Computed values

Experiment gives PbO (α-PbO litharge, tetragonal, P4/nmm) a band gap of 1.92 eV. tetragonal lead(II) oxide in P4/n was studied in HSE06+D3, where its computed band gap Eg equals 2.1 eV. Within DFT-HSE06, trigonal AgGaP2S6 in P-31c is found to have a computed band gap Eg of 2.0 eV. Within DFT-r2SCAN, hexagonal AgTi12B6O6N6 in P-62m is found to have a computed band gap Eg of 0.0 eV. Within DFT-HSE06, triclinic KNaTiGeO5 in P1 is found to have a computed band gap Eg of 5.4 eV. Within r2SCAN0, trigonal Li2Y(BH4)S2 in P3 is found to have a computed band gap Eg of 4.4 eV. Within DFT-r2SCAN, AlSi29C29N in Cm is found to have a computed band gap Eg of 2.5 eV. tetragonal CaY2MgAl2Hf2O12 in I-42d was studied in DFT-HSE06, where its computed band gap Eg equals 6.6 eV. tetragonal NiPt6Al in P4/mmm was studied in DFT-r2SCAN, where its computed band gap Eg equals 0.0 eV. La5Nd3O12 in I212121 was studied in DFT-HSE06 (remark: 4f levels left out), where its computed band gap Eg equals 4.8 eV. In the lab, YInO3 (P63cm) shows a band gap of 3.8 eV (powder, diffuse reflectance edge). Within DFT-r2SCAN, orthorhombic perovskite yttrium indium oxide is found to have a computed band gap Eg of 3.4 eV. When NiGa2O4 (alloy, Fd-3m) is measured, the band gap is 3.8 eV (film, spectroscopic ellipsometry). tetragonal nickel gallate in P4122 was studied in DFT-HSE06, where its computed band gap Eg equals 3.6 eV. rhombohedral SrPbS2 in R-3m was studied in DFT-HSE06, where its computed band gap Eg equals 2.5 eV.